{"compound": "TiNaF4", "space_group": "#60", "experiment": "volume = 13.21 Å³/atom (diffraction)", "method": "r2SCAN+U+rVV10", "volume per atom [Å³ per atom]": 13.0}